DFT results

compound & space group & system & experiment & theory & remark & atomic volume [Å^3/atom] \\
\hline
Pd5Cu & No. 123 & - & - & HSE06 & - & 14.5 \\
CoNi2InSb & No. 156 & - & - & MS-PBEl & - & 15.2 \\
ZrAu3 & No. 139 & - & - & r²SCAN & - & 18.3 \\
PdNiAuIn & Pmmm & -3% biaxial strain in the (001) plane & - & PBEsol & - & 14.8 \\
Eu2Au4ZnGaIn2 & No. 21 & - & - & MACE-MPA-0 (machine-learned potential) & - & 23.2 \\
rock-salt magnesium selenide & No. 225 & - & - & AFQMC & - & 20.2 \\
PbGe8Si3 & No. 156 & at 4 GPa & - & vdW-DF2 & - & 24.7 \\
ordered Ge0.5Si2.5C & No. 160 & - & - & HSE06 & - & 15.0 \\
Ag2TlBiCl6 & No. 146 & +1% biaxial strain in the (0001) plane & - & vdW-DF3-opt1 & - & 27.2 \\
Sr2FeAgO6 & No. 148 & - & - & CHGNet 0.3.0 (machine-learned potential) & - & 12.7 \\
Ti3MoIr2 & Cmmm & - & - & LDA & - & 14.4 \\
HfMoN & No. 129 & - & - & SG4 & - & 12.9 \\
Pb3HgSe2Te2 & No. 166 & - & - & PET-OMAD-S (machine-learned potential) & - & 29.2 \\
Ni2AuGa & No. 123 & +1.2% biaxial strain in the (001) plane & - & r2SCAN+rVV10 & - & 12.9 \\
LiBaAs & No. 187 & - & - & PET-MAD-S 1.6 (machine-learned potential) & - & 27.3 \\
B19 WIr & - & - & volume = 14.78 Å³/atom (diffraction) & r2SCAN+SOC & - & 14.9 \\
MgAlGaO4 & No. 74 & - & - & PBEsol & - & 9.7 \\
CaMn2P2 & P-3m1 & - & - & HISS & doubtful & 21.2 \\
ordered Li2Te0.5Se0.5S2 & No. 12 & - & - & HSE06 & - & 19.0 \\
SrGa2O4 (strontium gallate) & No. 11 & - & SrGa2O4 (P21/c): volume = 14.42 Å³/atom (diffraction) & SevenNet-0 (machine-learned potential) & - & 12.6 \\
TiMo5Al2C4 & P3m1 & - & - & PBEsol & - & 12.2 \\
ordered Hf0.5Ti2.5In & No. 65 & - & - & r2SCAN+D3(BJ)-ATM & - & 18.5 \\
MgZn2O3 & I4/mmm & - & - & r2SCAN-L & - & 9.7 \\
Ga3Al3P2Sb4 & No. 156 & -1.5% uniaxial strain along [11-20] & - & PBEsol & - & 25.6 \\
ordered Cd0.2Hg0.2Zn0.6Te & No. 44 & - & - & PBEsol & - & 30.3 \\
ordered Sn0.6Ge0.4S2 & No. 164 & - & - & rev-vdW-DF2 & - & 21.8 \\
ZrZnGa2 & No. 123 & - & - & PET-OMat-S (machine-learned potential) & - & 16.9 \\
KNa4CuO2Se & No. 123 & -3% uniaxial strain along [001] & - & r2SCAN+rVV10 & - & 20.0 \\
Sn4Te5 & No. 87 & - & - & PBEsol+D3(BJ) & - & 29.8 \\
CsK3Au2BiSb & Pm & - & - & r²SCAN & - & 37.1 \\
Al3AsSb2 & No. 156 & - & - & r²SCAN & - & 27.3 \\
CaMgAu2Sn & No. 119 & - & - & SevenNet-0 (machine-learned potential) & - & 23.7 \\